Calculated properties

With r2SCAN meta-GGA, we obtain for LaCuGeN in #129 a K0 of 120 GPa.

With r2SCAN+rVV10, we obtain for YIn2GaS6 in #15 a K0 of 40 GPa.

With r2SCAN meta-GGA, we obtain for YScMg6 in P-6m2 a K0 of 44 GPa.

With r2SCAN meta-GGA, we obtain for La4GaGe3 in #25 a K0 of 64 GPa.

Calculations on LuOs2Si2 in #139 with r2SCAN meta-GGA yield a K0 of 188 GPa.

With r2SCAN meta-GGA, we obtain for Y5MgRh6 in #71 a K0 of 116 GPa.

Calculations on C12H14N2O in P21 with r2SCAN+rVV10 yield a K0 of 12 GPa.

With r2SCAN meta-GGA, we obtain for CaLaRu6B4 in #47 a K0 of 216 GPa.

Calculations on Nb2CoSi2 in C2/m with r2SCAN meta-GGA yield a K0 of 210 GPa.

Calculations on FePd6Al in #65 with r2SCAN meta-GGA yield a K0 of 175 GPa.

With r2SCAN meta-GGA, we obtain for TiTaS3 in #11 a K0 of 90 GPa.

With r2SCAN+rVV10, we obtain for PdBiSb in #216 a K0 of 92 GPa.

Calculations on La3MnInS7 in P63 with r2SCAN meta-GGA yield a K0 of 54 GPa.

Calculations on Sc4CoRu3 in #139 with r2SCAN meta-GGA yield a K0 of 131 GPa.

With r2SCAN meta-GGA, we obtain for TiVSi in #62 a K0 of 172 GPa.

Calculations on Tl2B2Se7 in #15 with r2SCAN+rVV10 yield a K0 of 24 GPa.

With r2SCAN+rVV10, we obtain for La2Y2CSb2 in #139 a K0 of 71 GPa.

With r2SCAN meta-GGA, we obtain for Pd2Cu2Au5 in #2 a K0 of 161 GPa.

With r2SCAN meta-GGA, we obtain for Ba2Bi2O5 in P4/mmm a K0 of 86 GPa.

With r2SCAN meta-GGA, we obtain for CaMg3Au4 in #123 a K0 of 78 GPa.

Calculations on NbNiRhPt in I-4m2 with r2SCAN meta-GGA yield a K0 of 257 GPa.

Calculations on inverse spinel Zn2SnO4 in #74 with r2SCAN meta-GGA yield a K0 of 163 GPa. In the lab, Zn2SnO4 (inverse cubic spinel, Fd-3m) shows a bulk modulus of 150 GPa (300 K, high-pressure synchrotron powder XRD).

Calculations on LiI in P63/mmc with r2SCAN+rVV10 yield a K0 of 23 GPa. Experimentally, LiI (rock salt, Fm-3m) has a bulk modulus of 19.16 GPa (single crystal, 295 K, adiabatic, ultrasonic pulse).

With r2SCAN meta-GGA, we obtain for Ni9InSn2 in #123 a K0 of 181 GPa.

Calculations on Nb5Au in #65 with r2SCAN meta-GGA yield a K0 of 185 GPa.

Calculations on TiNi9Sn2 in #123 with r2SCAN meta-GGA yield a K0 of 195 GPa.

Calculations on MgNiRuGa in #47 with r2SCAN meta-GGA yield a K0 of 159 GPa.

With r2SCAN meta-GGA, we obtain for La3Cu4P4O2 in #139 a K0 of 96 GPa.

Calculations on Bi2Pd2O7 in #227 with r2SCAN meta-GGA yield a K0 of 186 GPa.

With r2SCAN meta-GGA, we obtain for Ca4ScS5 in #139 a K0 of 67 GPa.

With r2SCAN meta-GGA, we obtain for LaY2RhPd2Sn3 in #38 a K0 of 101 GPa.

Calculations on LaAu2Ga2 in #129 with r2SCAN meta-GGA yield a K0 of 102 GPa.